Simulation summary

compound  symmetry  method  volume [Å^3/atom]  experimental value
BiO<sub>4</sub>Ta  Cmmm, No. 65  r²SCAN  14.2  BiO4Ta (Pnna): volume 13.72 Å³/atom (diffraction)